First-principles data

When rhombohedral CuAgBaSi in R3m is calculated with DFT-r2SCAN, the atomic volume is 23.2 Å^3/atom.
We ran DFT-r2SCAN on antifluorite Rb2Te and found that its ρ is 3.163 g/cc, its average distance from each atom to its closest neighbor is 3.706 Å, its lattice constant a is 8.558 Å and its ⟨d_NN⟩ (Te site, 8-fold coordination) is 3.706 Å. In experiments on it, a = 8.49 Å (powder). In experiments on Rb2Te (phase not stated), the density is 3.62 g/cm³ (pycnometric).
We ran DFT (LDA) on tetragonal ordered Cs1.5Rb0.5S in P-4m2 and found that its effective mass of electrons is 0.33 mₑ.
When rhombohedral ZrPbO3 in R-3c is calculated with DFT-HSE06 (remark: doubtful: two programs disagree under PBEsol), the calculated minimum vertical band gap is 3.797 eV.